First-principles data

Ba2Ga2O5 [C2/m, #12] by EV93 (remark: doubtful) => harmonic mean of the directional hole effective masses 1.502 m_e
CdTe [R3m, #160] by MS-B86bl => volume 35.6 Å^3/atom [lab value: CdTe (F-43m): volume = 34.01 Å³/atom (diffraction)]
K2ThSb2 [P-3m1] by HISS+SOC => calculated Eg^dir 1.534 eV, harmonic mean of the directional hole effective masses 0.322 m_e
MgCdZn2Se4 [P-42m] by HISS => calculated Eg^dir 2.777 eV
NiAgIn4 [P4/mmm, #123] by r2SCAN meta-GGA => formation energy per atom -0.12 eV atom⁻¹
SrYZn2Si2 [P-3m1, #164] by optB88-vdW => volume 21.9 Å^3/atom
MgTiIrTl [F-43m] by HSE06 hybrid DFT => calculated Eg^dir 1.430 eV
RbAg2AuS2 [C2/m], -0.8% biaxial strain in the (010) plane by optB88-vdW (remark: doubtful: it relaxed to a cell whose proportions differ from the given one's by over 8%) => calculated energy band gap 1.65 eV
CaMg3Bi2N6 [P1, #1] by HLE17 (remark: doubtful) => harmonic mean of the directional hole effective masses 3.213 m_e
Sr3Ta2O8 [R-3m, #166], at the lattice parameters of Ba3Ta2O8 by DFT-LDA => calculated energy band gap 3.59 eV
Cd2Zn2SeTe3 [R3m, #160] by TASK => harmonic mean of the directional hole effective masses 0.345 m_e
In3GaAlP5 [Cm, #8], 4 GPa by DD-RSH-CAM => calculated energy band gap 2.12 eV
1T-VS2 by HSE06+D3(BJ) => lowest zone-centre optic mode frequency (negative when imaginary) 206.6 cm-1
Ca2LaTaO6 [R-3, #148] by DFT (PBEsol) => static relative permittivity 29.1 [lab value: Ca2LaTaO6 (P21/c): static permittivity = 23 (ceramic, at microwave frequency)]
Na2MgCl4 [Cmmm, #65] by DFT (PBEsol) => static relative permittivity 5.1
SbGa3Se4Te2 [Cm, #8] by PET-MAD-S 1.6 (machine-learned potential) => formation energy per atom -0.45 eV atom⁻¹